First-principles data

DFT (PBEsol) gives InAlN2 in Cm (Cm order with 58% unlike pairs) a volume of 13 Å³ per atom.
DFT (PBEsol) gives cubic perovskite LaAlO3 (+1.5% uniaxial strain along [111]) (remark: without LO-TO splitting) a highest zone-center phonon of 675 cm⁻¹.
PBE+D4 predicts that In3Al3P3Sb2As in Pmm2 has a density of states within about 0.4 eV of the Fermi level of 0.037 states/eV per atom.
MACE-MPA-0 (machine-learned potential) predicts that CuInSe2 in Pmm2 has an energy relative to the I-42d order of -1.625 meV/atom.
MS2 predicts that CsCl in F-43m has a calculated smallest direct gap of 5.149 eV. In the lab, CsCl (Pm-3m) shows a band gap of 8.3 eV.
DFT (PBEsol) predicts that K2NiF4-type Ca2GeO4 in I4/mmm (at 15 GPa) has a change in volume of -8.060 %.
r2SCAN meta-GGA predicts that TiSi in Cmmm (-1.2% uniaxial strain along [001]) has a density of states within about 0.2 eV of the Fermi level of 0.518 states/eV per atom and a mean Fermi velocity of 4.940 10⁵ m/s.
DFT (PBE) gives Li2PdH4 in I4/mmm (-1.5% biaxial strain in the (001) plane) a lowest optical phonon at the zone centre (negative if imaginary) of 214.7 cm⁻¹ and a mean electronic relative permittivity of 4.904.
DFT (PBEsol) predicts that HfSiC2 in P63mc has an electron effective mass of 0.49 electron masses.
DFT (PBE) gives WTi3Si4 in Pmm2 a formation energy of -0.4 eV per atom.
vdW-DF2 gives In4PSb3 in P3m1 (-1.6% biaxial strain in the (0001) plane) a volume of 37 Å³ per atom.
DFT (PBE) predicts that LiCuInGaO4 in P3m1 has a formation energy of -1.4 eV per atom.
DFT (PBE) gives RuAl in P-6m2 a volume of 14 Å³ per atom. Experiment gives RuAl (Pm-3m) a volume of 13.39 Å³/atom (diffraction).
DFT (PBEsol) gives Co3Cu2 in P3m1 (-1% biaxial strain in the (0001) plane) a calculated band gap of 0.0 eV.
RPBE predicts that Rb5Hg3 in P3m1 has a formation energy of 0.0 eV per atom.
DFT-LDA gives stishovite (SiO2) in P42/mnm a volume of 8 Å³ per atom. In experiments on SiO2 (P42/mnm), the volume is 7.76 Å³/atom (diffraction).